Calculated properties

According to rev-vdW-DF2, MnPS3 in C2/m (-1.5% uniaxial strain along [100]) has a largest local magnetic moment (spin contribution) of 4.145 μB, an E_strain of 1.329 meV/atom and a uniaxial stress (tension positive) of -1.338 GPa. Measurements on unstrained MnPS3 (monoclinic layered, antiferromagnetic, C2/m) find an ordered moment of 4.43 μB (for Mn, neutron powder diffraction). At the DFT-PBEsol level, Eu2SrIrO6 in Fm-3m shows a largest local magnetic moment (spin contribution) of 6.478 μB.